## LiLa₂SbO₆ (P2₁/c, No. 14)
HSE06 results
calculated direct gap E_g^dir: 6.34 eV
density: 6.47 g/cm3
decomposition energy ΔE_d (compound minus competing phases): -4 meV atom⁻¹

## AgZn₂AlO₄ (I4̄2m, No. 121)
HSE06 results
calculated direct gap E_g^dir: 2.43 eV

## Sr₂ZnTeO₆ (P2₁/c, No. 14)
HSE06 results
calculated direct gap E_g^dir: 3.54 eV
bandgap calculated with spin–orbit coupling (SOC): 3.55 eV
observed: Sr2ZnTeO6 (C2/m): band gap 4.14 eV (powder, 298 K, diffuse reflectance)

## Ba2SeO5 (I4mm)
r²SCAN results
calculated direct gap E_g^dir: 2.60 eV

## ZnRuO4 (P2/c)
r²SCAN results
calculated direct gap E_g^dir: 0.17 eV
bandgap calculated with spin–orbit coupling (SOC): 0.08 eV

## Ba5Ga6O14 (Cmc21)
HSE06 results
calculated direct gap E_g^dir: 4.69 eV

## CaMnSe₂ (P3m1, No. 156)
HSE06 results
calculated direct gap E_g^dir: 2.90 eV
bandgap calculated with spin–orbit coupling (SOC): 2.83 eV

## 6H-perovskite Ba₃MgSb₂O₉
HSE06 results
calculated direct gap E_g^dir: 4.82 eV